DFT results

## CuAu-ordered copper indium disulfide in P-4m2, No. 115, +0.5% (001) biaxial strain
BEEF-vdW results
remark: without LO-TO splitting
highest zone-center phonon frequency: 279 cm-1
experiment: unstrained CuInS2 (I-42d): highest zone-centre phonon = 328 cm⁻¹ (infrared spectroscopy)

## Mg2NiCu in P4/mmm, No. 123
HSE06 results
calculated band gap: 0.0 eV